1. orthorhombic Cs2Au2SnS4 in Fddd: DFT (r2SCAN) unit-cell parameter a 6.190 Å, unit-cell parameter b 14.49 Å, c 25.07 Å; vs lab value: a = 6.143, b = 14.296, c = 24.578 Å (diffraction, on the paper's own axes)
2. tetragonal ordered In0.5Ga0.5P0.5Sb0.5 in P-4m2, antimony-site silicon (Si_Sb) (next to 4 Ga), 1 in every 8 substituted: DFT-PBEsol (remark: doubtful) total magnetic moment per cell 0.082 Bohr magnetons, maximum local spin moment 0.007 Bohr magnetons